Ir5RhSi4 in C2/m, (001) biaxial strain, ε = +1.2% by DFT-r2SCAN => lowest q = 0 optical phonon frequency ν_opt (minus sign if imaginary) 77.29 cm^-1
As2Se5 in Fdd2 by DFT-PBEsol => lowest q = 0 optical phonon frequency ν_opt (minus sign if imaginary) 10.55 cm^-1, mean electronic dielectric constant ε_∞ 5.617, long-wavelength index of refraction (isotropic average) 2.370 [observed: As2Se5 (amorphous, glass): refractive index 2.653 (at 5000 nm)]
Pb6S5Se in P-3m1 by DFT-HSE06 => lowest q = 0 optical phonon frequency ν_opt (minus sign if imaginary) 21.78 cm^-1
GaO in Immm, at 4 gigapascals by DFT-r2SCAN => lowest q = 0 optical phonon frequency ν_opt (minus sign if imaginary) 172.6 cm^-1, average lattice thermal conductivity at room temperature 20.54 W/m·K, orientation-averaged phonon thermal conductivity at room temperature for isotopically pure material 20.72 W/m·K
Nb2WMoC4 in Cm by PET-OMat-S (machine-learned potential) => lowest q = 0 optical phonon frequency ν_opt (minus sign if imaginary) 151.2 cm^-1
Cs6Au2IBr3 in C2 by DFT-PBEsol => lowest q = 0 optical phonon frequency ν_opt (minus sign if imaginary) 28.54 cm^-1, mean electronic dielectric constant ε_∞ 3.070, long-wavelength index of refraction (isotropic average) 1.752
HfSnSSe3 in P3m1 by PET-OMat-S+D3(BJ) (machine-learned potential) => lowest q = 0 optical phonon frequency ν_opt (minus sign if imaginary) 26.79 cm^-1
In2GaAl2P5 in I-4m2 by PET-MAD-S 1.6 (machine-learned potential) => lowest q = 0 optical phonon frequency ν_opt (minus sign if imaginary) 59.77 cm^-1, average lattice thermal conductivity at room temperature 29.67 W/m·K, κ_lat ⊥ c at room temperature 36.12 W/m·K, orientation-averaged phonon thermal conductivity at room temperature for isotopically pure material 29.96 W/m·K
Ag2Cu3Zn in P4/mmm by DFT-r2SCAN => lowest q = 0 optical phonon frequency ν_opt (minus sign if imaginary) 77.23 cm^-1
Zr5Co in P4/mmm, strained +1.5% in shear between [100] and [001] by DFT-HSE06 => lowest q = 0 optical phonon frequency ν_opt (minus sign if imaginary) 65.14 cm^-1
B2NP in Pmn21 by DFT-PBEsol => lowest q = 0 optical phonon frequency ν_opt (minus sign if imaginary) 212.6 cm^-1
Mg3Y3AgSi2 in P-62m by PET-OMat-S (machine-learned potential) => lowest q = 0 optical phonon frequency ν_opt (minus sign if imaginary) 106.3 cm^-1
SrCaF4 in P4/mmm by DFT-PBEsol => lowest q = 0 optical phonon frequency ν_opt (minus sign if imaginary) 145.5 cm^-1, average lattice thermal conductivity at room temperature 4.786 W/m·K, κ_lat ⊥ c at room temperature 5.239 W/m·K, lattice contribution to the c-axis thermal conductivity at room temperature 3.881 W/m·K, orientation-averaged phonon thermal conductivity at room temperature for isotopically pure material 4.793 W/m·K [observed: SrCaF4 (alloy, Fm-3m): thermal conductivity 3.38 W/(m K) (295 K)]
PbSnSe2 in R3m by optB88-vdW => lowest q = 0 optical phonon frequency ν_opt (minus sign if imaginary) 45.68 cm^-1
KHSe in R3m by DFT-HSE06 => lowest q = 0 optical phonon frequency ν_opt (minus sign if imaginary) 80.78 cm^-1
Hf4RhIn in P4/mmm, -1.2% biaxial strain in the (001) plane by DFT-PBEsol => lowest q = 0 optical phonon frequency ν_opt (minus sign if imaginary) 57.10 cm^-1
SnBr2I2 in C2/c, at 3 gigapascals by r2SCAN+D3(BJ) => lowest q = 0 optical phonon frequency ν_opt (minus sign if imaginary) 29.43 cm^-1
tetragonal BaWO4 by DFT-HSE06 => lowest q = 0 optical phonon frequency ν_opt (minus sign if imaginary) 64.63 cm^-1
Ag2Ga2GeO6 in C2/m, at 3 gigapascals by DFT-PBEsol => lowest q = 0 optical phonon frequency ν_opt (minus sign if imaginary) 66.71 cm^-1
Cs2AuCdI in P4/nmm, at 8 gigapascals by DFT-PBEsol => lowest q = 0 optical phonon frequency ν_opt (minus sign if imaginary) 23.18 cm^-1
LaHfP2 in R-3m by PET-MAD-S 1.6 (machine-learned potential) => lowest q = 0 optical phonon frequency ν_opt (minus sign if imaginary) 96.93 cm^-1
Al3AsSb2 in Pmm2 by DFT-PBEsol => lowest q = 0 optical phonon frequency ν_opt (minus sign if imaginary) 49.53 cm^-1
Hf4CoAg in P4/mmm by SevenNet-l3i5 (machine-learned potential) => lowest q = 0 optical phonon frequency ν_opt (minus sign if imaginary) 31.50 cm^-1
ScMnPb in P6_3/mmc by DFT-HSE06 (remark: doubtful) => lowest q = 0 optical phonon frequency ν_opt (minus sign if imaginary) 47.62 cm^-1
Be2Pb3S3Se2 in R-3m by PET-MAD-S 1.6 (machine-learned potential) => lowest q = 0 optical phonon frequency ν_opt (minus sign if imaginary) -167.2 cm^-1
CdZn4SSe4 in Imm2 by DFT-PBEsol => lowest q = 0 optical phonon frequency ν_opt (minus sign if imaginary) 40.60 cm^-1, average lattice thermal conductivity at room temperature 6.764 W/m·K, orientation-averaged phonon thermal conductivity at room temperature for isotopically pure material 6.941 W/m·K
InAl4SbAs4 in R3m, -1% biaxial strain in the (11-20) plane by PET-OMAD-S (machine-learned potential) => lowest q = 0 optical phonon frequency ν_opt (minus sign if imaginary) 35.04 cm^-1
Y2RuNiZn in Imm2, (001) biaxial strain, ε = -2% by MACE-MPA-0 (machine-learned potential) => lowest q = 0 optical phonon frequency ν_opt (minus sign if imaginary) 92.85 cm^-1
HgGeCl6 in R-3 by DFT-r2SCAN => lowest q = 0 optical phonon frequency ν_opt (minus sign if imaginary) 41.50 cm^-1, mean electronic dielectric constant ε_∞ 4.570, long-wavelength index of refraction (isotropic average) 2.138
TaIrCo4 in F-43m by PET-OMat-S (machine-learned potential) => lowest q = 0 optical phonon frequency ν_opt (minus sign if imaginary) 97.81 cm^-1
CaRu2P2 in I4/mmm by DFT-PBEsol => lowest q = 0 optical phonon frequency ν_opt (minus sign if imaginary) 163.7 cm^-1
MgRhCuSn in F-43m by DFT-HSE06 => lowest q = 0 optical phonon frequency ν_opt (minus sign if imaginary) 102.5 cm^-1